| formula | space group | case | method | remark | result | experiment |
|---|---|---|---|---|---|---|
| rhombohedral ordered Mg0.25Cd0.25Hg0.5Se | R3m | - | r²SCAN | - | GH 14.98 GPa; VRH-averaged elastic modulus E 40.90 GPa; elastic tensor component C11 75.95 GPa; elastic tensor component C12 40.62 GPa; elastic tensor component C13 35.29 GPa | - |
| DyTlSe2 | R-3m | - | GGA-PBEsol | - | a 4.113 Å; unit cell dimension c 22.66 Å; mass per unit volume 7.875 g/cm3; nearest-neighbor distance averaged over all atoms 2.947 Å | a = 4.19 Å (α-NaFeO2 type), density = 7.44 g/cm³ (α-NaFeO2 type, X-ray) |
| rhombohedral Ba1 Ga2 Ge1 O6 | R-3 | R-3 order with 33% unlike pairs | MACE-MPA-0 (machine-learned potential) | - | enthalpy of formation -2.1 eV atom⁻¹ | - |
| trigonal Hg1 I1 In1 Te1 | P3m1 | -0.8% biaxial strain in the (0001) plane | MACE-MPA-0+D3(BJ) (machine-learned potential) | - | volume per atom 36 Å³/atom | - |
| orthorhombic Co1 Fe3 Mn2 Pt2 | Pmm2 | - | r²SCAN | doubtful: it relaxed to a cell whose proportions differ from the given one's by over 8% | net magnetic moment μ 2.4 μB per atom | - |
| tetragonal Fe7 Ni3 Pd1 Pt3 | P4mm | on the lattice of Fe7Co3PdNi3 | GGA-PBEsol | - | elastic tensor component C13 292.8 GPa; elastic tensor component C33 443.6 GPa; elastic tensor component C44 200.8 GPa; maximum atom-resolved spin moment 2.705 μB; Poisson's ratio (Voigt–Reuss–Hill average) 0.319; longitudinal acoustic velocity (polycrystalline average) 6.289 km s⁻¹ | - |
| tetragonal Ag8 Bi1 Ca2 Sb1 | P-4m2 | +6.75% shear strain between [100] and [001] | DFT-LDA | - | calculated bandgap 0.0 eV | - |
| orthorhombic Cd1 Pb2 Sn1 Te4 | Cccm | - | AM05 | - | density of states within about 0.4 eV of the Fermi energy 0.115 states/eV per atom | - |
| rhombohedral Al5 As4 In2 P3 | R3m | at 0.5 GPa | HSE | - | volume per atom 23 Å³/atom | - |
| orthorhombic B1 Ni2 Pd1 | Cmcm | - | r²SCAN | - | a 2.965 Å; lattice constant b 8.319 Å; unit cell dimension c 6.674 Å; mass per unit volume 9.465 g/cm3; nearest-neighbor distance averaged over all atoms 2.092 Å; distance from palladium to the closest atom in its first coordination shell 2.265 Å | - |
| trigonal C3 Si1 Ta1 V5 | P3m1 | - | GGA-PBEsol | - | volume per atom 12 Å³/atom | - |
| rhombohedral Al3 Ga2 N1 P4 | R3m | - | HSE | - | calculated bandgap 1.1 eV | - |
| tetragonal Nb1 Ni2 V3 | P4/mmm | - | GGA-PBEsol | - | elastic tensor component C33 316.5 GPa; elastic tensor component C44 48.19 GPa; Poisson's ratio (Voigt–Reuss–Hill average) 0.410 | - |
| Ge3Si2C | P3m1 | -1.5% uniaxial strain along [0001] | GFN1-xTB (tight binding) | - | density of states within about 0.4 eV of the Fermi energy 0.200 states/eV per atom; strain energy 2.206 meV atom⁻¹; uniaxial stress (tension positive) -2.357 GPa | - |
| orthorhombic Al6 Mn1 | Cmcm | -0.75% uniaxial strain along [001] | PET-OMAD-S (machine-learned potential) | - | volume per atom 15 Å³/atom | - |
| monoclinic ordered Cd2Ge0.5Si0.5O4 | P2/m | - | MGGAC | - | conduction-band effective mass 0.22 m_0 | - |
| trigonal Cu1 F6 Si1 | P-31c | on the lattice of CuGeF6 | PBEsol+DMFT | - | largest long-lived d-shell local moment in the paramagnetic state 0.968 μB; max. d-shell μ_inst 0.984 μB | - |
| trigonal Cu2 Pd1 Te6 | P-31m | +1% biaxial strain in the (0001) plane | PBEsol+DMFT | - | largest long-lived d-shell local moment in the paramagnetic state 0.025 μB; max. d-shell μ_inst 0.810 μB; mass enhancement m*/m 1.005 | - |
| Sr2TeSeS2 | Pm | - | MS-PBEl | - | density of states within about 0.2 eV of the Fermi energy 0.163 states/eV per atom | - |
| hexagonal Ge4 Hf1 Pd6 | P-6m2 | on the lattice of Ni6HfGe4 | r²SCAN | - | density of states within about 0.4 eV of the Fermi energy 0.322 states/eV per atom; GH 89.32 GPa; VRH-averaged elastic modulus E 250.0 GPa; elastic tensor component C11 522.4 GPa; elastic tensor component C12 385.5 GPa; elastic tensor component C13 358.3 GPa | - |
| X2 phase Y2SiO5 | - | +0.5% biaxial strain in the (010) plane | PET-MAD-S 1.6 (machine-learned potential) | - | volume per atom 14 Å³/atom | unstrained Y2SiO5 (C2/c): volume = 13.83 Å³/atom (diffraction) |
| anatase TiO2 | I41/amd | +2% biaxial strain in the (001) plane, other dimensions held | WC | - | calculated minimum vertical band gap 2.310 eV | unstrained TiO2 (anatase, I41/amd): smallest direct gap = 3.5 eV |
| ErNiGa5 | P4/mmm | on the lattice of ScNiGa5 | GGA-PBEsol | - | nearest-neighbor distance averaged over all atoms 2.546 Å; avg. NN distance at the Er site (14 neighbors) 2.923 Å | - |
| TaPt3 | Pmmn | - | r²SCAN | - | volume per atom 16 Å³/atom | volume = 15.39 Å³/atom (diffraction) |